Calculated properties

Task: estimate the PBEsol result for CuPt-ordered In<sub>2</sub>AsSb.
Answer: calculated band gap 0.00 eV
When InAs0.50Sb0.50 (alloy, zinc blende, F-43m) is measured, the band gap is 0.11 eV (film, 5 K, magneto-infrared transmission).

Q: What does HSE06+D3 give for SnCl<sub>3</sub>Br (Pmn2<sub>1</sub>, no. 31) (external pressure of 1 GPa)?
A: The calculated smallest direct gap is 4.378 eV and the harmonic average of the effective mass of holes over crystal directions is 1.873 mₑ.

Task: estimate the PBEsol result for Gd4PtHg2Ga (Pmmm) (-2.25% uniaxial strain along [010]).
Answer: magnetization M 3.57 μ_B/atom

Task: estimate the WC result for NaCl-type GaP.
Answer: density of states within about 0.2 eV of the Fermi energy 0.526 states/eV per atom and mean magnitude of the group velocity on the Fermi surface 8.373 10⁵ m/s

Q: What does HSE06 give for Sc<sub>2</sub>InAlN<sub>4</sub> (P4mm, no. 99)?
A: The a is 3.162 Å, the c lattice constant is 8.813 Å, the density is 5.421 g/cm3 and the avg. NN distance r<sub>NN</sub> is 2.124 Å.

Q: What does r2SCAN+rVV10 give for C<sub>2</sub>H<sub>6</sub>N<sub>4</sub>S<sub>2</sub> (P2<sub>1</sub>/c, no. 14)?
A: The electron effective mass is 3.37 mₑ.

Task: estimate the r2SCAN-L result for ZrWMn<sub>4</sub> (F-43m, no. 216).
Answer: density of states within about 0.2 eV of the Fermi energy 1.656 states/eV per atom

Q: What does r2SCAN+rVV10 give for Sn<sub>3</sub>Cd<sub>3</sub>Se<sub>2</sub>Te<sub>4</sub> (Cm, no. 8) (lattice fixed to that of Sn<sub>3</sub>Ge<sub>3</sub>Se<sub>2</sub>Te<sub>4</sub>)?
A: The avg. NN distance r<sub>NN</sub> is 2.930 Å and the ⟨d<sub>NN</sub>⟩ (Cd site, 6-fold coordination) is 2.993 Å.

Q: What does HSEsol give for Cs3TaSe4 (I-42m)?
A: The calculated smallest direct gap is 3.101 eV.

Q: What does PET-MAD-S 1.6 (machine-learned potential) give for Pb<sub>3</sub>GeS<sub>2</sub>SeTe (I4mm, no. 107)?
A: The average volume per atom is 28.7 A^3/atom.

Task: estimate the MS2 result for RuCuAl<sub>4</sub> (P4/mmm, no. 123) ((001) in-plane biaxial strain of +2.25%).
Answer: density of states within about 0.2 eV of the Fermi energy 0.438 states/eV per atom

Task: estimate the LDA result for BaLa<sub>5</sub>S<sub>8</sub> (I-4, no. 82) (remark: doubtful: it includes the strain energy of another functional's geometry).
Answer: formation enthalpy -2.32 eV atom⁻¹